Calculated properties

formula	space group	system	observed	method	volume per atom [A^3/atom]
Zr4S7Se	R3m	-	-	SevenNet-l3i5 (machine-learned potential)	24.4
Cs2NaAlCl6	Fm-3m	-	-	DFT-PBEsol	26.6
rock-salt YSe	Fm-3m	at 0.5 GPa	YSe (Fm-3m) at ambient pressure: volume = 23.19 Å³/atom (diffraction)	SevenNet-l3i5 (machine-learned potential)	24.0
cubic perovskite TiBaO<sub>3</sub>	-	under uniaxial strain of +0.5% in the [110] direction	unstrained TiBaO3 (Pm-3m): volume = 12.86 Å³/atom (diffraction)	DFT-PBEsol	12.6